First-principles data

Crystal  Space group  Case  Theory  Result  lab value
Cs2BaI4  C2/m  -  HISS  calculated smallest direct gap 4.926 eV  -
ZnMoO4  P2/c  (110) surface, 3.6 Å film  DFT-LDA  calculated smallest direct gap 3.193 eV  bulk ZnMoO4 (wolframite, P2/c): band gap 3.22 eV
(11-20)-oriented Al3InP2As2 surface  R3m  6.0 Å slab  rev-vdW-DF2  calculated smallest direct gap 0.558 eV  -
Pt3SSe2Te3  Cm  sheet, 1 ML  HSE  calculated smallest direct gap 1.608 eV  -
CsIF6  R-3  (11-20) surface, 4.1 Å film  HISS  calculated smallest direct gap 5.598 eV  -
(11-20)-oriented AlYCO surface  R-3m  6.9 Å slab  HSE  calculated smallest direct gap 2.205 eV  -
CdZn2S2Se  R3m  -  r²SCAN  calculated smallest direct gap 1.234 eV  -
(0 0 1)-oriented TaTlSe3 surface  Pnma  7.4 Å slab  GGA-PBEsol  calculated smallest direct gap 0.468 eV  -
(0 1 0)-oriented anticotunnite Li2O surface  -  4.6 Å slab  optB88-vdW  calculated smallest direct gap 2.244 eV  -
NbScN2  P63/mmc  -  HSE  calculated smallest direct gap 0.466 eV  -
(0 0 1)-oriented rock-salt SrPo surface  -  10.1 Å slab  r²SCAN  calculated smallest direct gap 2.208 eV  -
Cs3Bi2Cl9  P321  (10-11) surface, 10.8 Å film  HSE  calculated smallest direct gap 4.070 eV  bulk Cs3Bi2Cl9 (Pnma): smallest direct gap 4.42 eV (295 K, continuum onset)
LiLa2TaO6  R-3  -  mBEEF  calculated smallest direct gap 4.364 eV  -
(0 1 0)-oriented NbCuK2Se4 surface  Fddd  6.7 Å slab  HSE  calculated smallest direct gap 2.684 eV  -
(11-20)-oriented CaGeO3 surface  R-3  7.7 Å slab  GGA-PBEsol  calculated smallest direct gap 2.779 eV  -
(1 0 0)-oriented CuYOSe surface  P4/nmm  7.7 Å slab  HISS  calculated smallest direct gap 2.227 eV  bulk CuYOSe (P4/nmm): optical gap 2.58 eV (polycrystal, bulk)
Rb2PdH4  I4/mmm  (100) surface, 6.0 Å film  AM05  calculated smallest direct gap 3.160 eV  -
ZrSn2S2Se4  Cm  sheet, 1 layer  HLE17  calculated smallest direct gap 1.175 eV  -
Sn4GeTe5  I4  -  r²SCAN  calculated smallest direct gap 0.646 eV  -
Sr2Sn3O8  C2/m  (110) surface, 5.6 Å film  HISS  calculated smallest direct gap 4.493 eV  -
(11-20)-oriented KIBr2 surface  R-3m  7.9 Å slab  HISS  calculated smallest direct gap 3.433 eV  -
Nb3TeCl7  P-3m1  sheet, 1 layer  r2SCAN+rVV10  calculated smallest direct gap 0.983 eV  -
Bi3SbGa2Te9  Cm  sheet, 1 ML  optB88-vdW  calculated smallest direct gap 0.588 eV  -
(0 1 0)-oriented monoclinic RuP4 surface  -  9.3 Å slab  GW (G0W0@r2SCAN)  calculated smallest direct gap 0.960 eV  bulk RuP4 (r, CdP4 type, P21/c): band gap 0.38 eV (powder, 300 to 500 K, thermal gap, twice the resistivity activation energy, resistivity vs temperature)
ScOBr  Pmmn  sheet, 3 layers thick  HSEsol  calculated smallest direct gap 4.846 eV; hole mass (harmonic mean over directions) 1.034 m_e  -
SrLaAgSe3  P21/m  (100) surface, 7.6 Å film  WC  calculated smallest direct gap 1.305 eV  -
(0 1 0)-oriented InHg2Se surface  C2/m  10.2 Å slab  HSEsol  calculated smallest direct gap 0.414 eV  -
(11-20)-oriented Zn2MgP2 surface  P-3m1  5.9 Å slab  r²SCAN  calculated smallest direct gap 1.077 eV  -
(0 0 1)-oriented pyrite-type GeN2 surface  -  7.0 Å slab  HISS  calculated smallest direct gap 3.351 eV  -
KZnP  -  (11-20) film, about 10 Å thick (on the ordered crystal's own axes), with Na for the outermost K  HISS  calculated smallest direct gap 2.162 eV  -
(11-20)-oriented ZnCaGe surface  P63/mmc  4.2 Å slab  HSE12  calculated smallest direct gap 0.402 eV  -
MgY2Te4  C2/m  (010) surface, 10.6 Å film  GGA-PBEsol  calculated smallest direct gap 1.235 eV  -